Computed values

With DFT-PBEsol, we obtain for tetragonal V5Pd [#123] (-0.8% biaxial strain in the (001) plane) an average volume per atom of 13 Å^3/atom.
Calculations on perovskite Ti3AlN (+1.5% biaxial strain in the (111) plane) with DFT-r2SCAN yield an average volume per atom of 14 Å^3/atom.
Calculations on chalcopyrite CdSiAs2 (-1.5% biaxial strain in the (100) plane) with DFT-r2SCAN yield an average volume per atom of 24 Å^3/atom.
With PET-OMAD-S (machine-learned potential), we obtain for orthorhombic V3WCN2 [#44] (+1.2% biaxial strain in the (010) plane) an average volume per atom of 10 Å^3/atom.
With MACE-MPA-0 (machine-learned potential), we obtain for monoclinic Zr4FeNiSb2 [#6] an average volume per atom of 20 Å^3/atom.
With DFT-PBEsol, we obtain for monoclinic KAgZnO2 [#12] an average volume per atom of 16 Å^3/atom.
Calculations on rhombohedral TiAg2Al4 [#166] with DFT-PBEsol yield an average volume per atom of 17 Å^3/atom.
Calculations on tetragonal Cu2MgGeSe4 [#82] with PET-OMAD-S (machine-learned potential) yield an average volume per atom of 22 Å^3/atom.
Calculations on tetragonal Gd2NBi [#129] with DFT-r2SCAN yield an average volume per atom of 24 Å^3/atom.
With MS-PBEl, we obtain for hexagonal CaAs [#194] (started as wurtzite) an average volume per atom of 35 Å^3/atom. Measurements on CaAs (P-62m) find a volume of 26.39 Å³/atom (diffraction).
Calculations on orthorhombic Mo3SiC [#63] with DFT-PBEsol yield an average volume per atom of 13 Å^3/atom.
With DFT-PBEsol, we obtain for Ba3Pb2Nb4O15 [P3m1] an average volume per atom of 14 Å^3/atom.
With DFT (LDA), we obtain for CaMg2Ge2 [I4/mmm] an average volume per atom of 21 Å^3/atom.
With DFT-r2SCAN, we obtain for orthorhombic Cs2CdS2 [#72] an average volume per atom of 35 Å^3/atom.
Calculations on tetragonal ZnSnSb2 [#122] (+3% uniaxial strain along [100]) with DFT-HSE06 yield an average volume per atom of 32 Å^3/atom.
Calculations on orthorhombic ordered Ta0.5Nb0.5NiSi [#31] (at 12 GPa) with DFT-HSE06 yield an average volume per atom of 13 Å^3/atom.